DFT results

CrMn3Ge4 in R3, -1.2% [0001] uniaxial strain
functional: PET-OMat-S (machine-learned potential)
volume: 13.8 Å³ per atom

Li6NbAsO8 in P2, ε = +3% along [010], all other strain components zero
functional: PET-MAD-S 1.6+D3(BJ) (machine-learned potential)
energy relative to the unstrained cell: 4.562 meV/atom
uniaxial stress, positive in tension: 5.362 GPa

HfTiSnSiO8 in I-4m2
functional: DFT-PBEsol
calculated band gap: 2.69 eV

MgSc2C2 in P-6m2
functional: MACE-MPA-0 (machine-learned potential)
remark: without LO-TO splitting
top optical phonon: 565 cm⁻¹

HfZrO4 in P21/m, ε = +1% along [100], all other strain components zero
functional: DFT-PBEsol
mean electron mass: 0.84 electron masses

NiCu2Zn in P4/mmm, +0.8% [110] uniaxial strain
functional: DFT-PBE
lattice constant a: 3.622 Å
lattice constant c: 3.688 Å
density: 8.621 g/cm³
mean distance to the nearest neighbour: 2.552 Å
shortest distance from Cu to its first shell of neighbours: 2.552 Å
longest distance from Cu to its first shell of neighbours: 2.585 Å
experimental value: unstrained NiCu2Zn (P4/mmm): a = 3.635, c = 3.635 Å

Al4C2Ge in R3m
functional: LAK
volume: 14.3 Å³ per atom

spinel HgCr2S4, -3% [110] uniaxial strain
functional: DFT-PBEsol
density: 5.526 g/cm³
mean distance to the nearest neighbour: 2.389 Å
shortest distance from S to its first shell of neighbours: 2.367 Å
longest distance from S to its first shell of neighbours: 2.489 Å
mean transverse strain: 1.013 %
experimental value: unstrained HgCr2S4 (spinel, Fd-3m): density = 5.32 g/cm³

cubic LaAlO3 in Pm-3m
functional: DFT-r2SCAN
calculated band gap: 3.97 eV
experimental value: LaAlO3 (R-3c): band gap = 5.6 eV (single crystal, optical measurement)

YSc2Al2N5 in R3m
functional: MACE-MPA-0 (machine-learned potential)
volume: 10.9 Å³ per atom

ZnIn6GeN8 in P3m1
functional: GFN1-xTB (tight binding)
lowest optical phonon at the zone centre (negative if imaginary): 58.01 cm⁻¹

rhombohedral Sb, at 4.5 GPa
functional: DFT-PBEsol
volume: 27.5 Å³ per atom
experimental value: Sb (R-3m) at ambient pressure: volume = 29.96 Å³/atom (4 K, diffraction)

ScSn2BiO6 in P4/mmm
functional: DFT-PBEsol
volume: 14.0 Å³ per atom

double perovskite Cs2CuBiCl6 in Fm-3m, at 2 GPa
functional: PBE+D3
remark: without LO-TO splitting
top optical phonon: 280 cm⁻¹

In2B3N3As2 in R3m, at 1.5 GPa
functional: rVV10
calculated band gap: 0.00 eV

IrCo2 in P3m1, -3% biaxial strain in the (0001) plane, other dimensions held
functional: DFT-PBE
mean distance to the nearest neighbour: 2.497 Å
shortest distance from Co to its first shell of neighbours: 2.425 Å
longest distance from Co to its first shell of neighbours: 2.593 Å

CrFeCo2N4 in Cm, -1.5% equibiaxial strain in (001), other strain components zero
functional: DFT-r2SCAN
calculated band gap: 0.00 eV

C1b MnPtSb
functional: DFT-r2SCAN
net moment: 1.38 μB per atom
experimental value: saturation moment per atom = 1.32 μB (C1b)

TiW in Cmmm
functional: revPBE
remark: without LO-TO splitting
top optical phonon: 234 cm⁻¹

GaAl2P2As in Cm
functional: PBE+D3(BJ)
remark: doubtful
mean electron mass: 0.34 electron masses

Au2GeS3 in Cc
functional: r2SCAN+rVV10
mean electron mass: 0.14 electron masses

LuAl3C3 in P63/mmc
functional: DFT-PBE
remark: doubtful: it includes the strain energy of another functional's geometry
energy of formation: -0.36 eV per atom

WMo2N3 in P-3m1
functional: PET-OMat-S (machine-learned potential)
volume: 10.1 Å³ per atom

TlBr, two-dimensional (2D) nanosheet
functional: DFT-HSE06
ionization potential: 5.97 eV

beta-LaSc3B4O12 in R32
functional: MACE-MPA-0+D3(BJ) (machine-learned potential)
volume: 11.2 Å³ per atom
experimental value: LaSc3B4O12 (Cc): volume = 11.10 Å³/atom (diffraction)

Be4Se3S in P-43m, -3% (111) biaxial strain
functional: GW (G0W0 from PBE)
calculated band gap: 3.40 eV

GeSb2SeTe3, two-dimensional (2D) nanosheet, uniaxial strain ε_xx = +2%, x ∥ shortest lattice vector
functional: r2SCAN+rVV10
remark: doubtful
electron affinity: 5.36 eV

Ni3CuAl4 in R-3m, -2% biaxial strain in the (0001) plane
functional: DFT-PBEsol
lattice constant a: 3.995 Å
lattice constant c: 20.20 Å
density: 6.201 g/cm³
mean distance to the nearest neighbour: 2.445 Å
shortest distance from Cu to its first shell of neighbours: 2.469 Å
longest distance from Cu to its first shell of neighbours: 2.559 Å

KAsGeO in R3m
functional: DFT-PBEsol
mean electron mass: 0.36 electron masses

La in Im-3m, at 4 GPa
functional: DFT-r2SCAN
volume: 33.7 Å³ per atom
experimental value: La (Fm-3m) at ambient pressure: volume = 37.03 Å³/atom (diffraction)

Zr2CN in P4/mmm, +1.2% shear, axes [110] and [001]
functional: DFT-r2SCAN
mean distance to the nearest neighbour: 2.294 Å
shortest distance from N to its first shell of neighbours: 2.289 Å
longest distance from N to its first shell of neighbours: 2.377 Å

Cd2Mg2S3Te in Pmmm, at 4 GPa
functional: DFT-PBEsol
volume: 19.8 Å³ per atom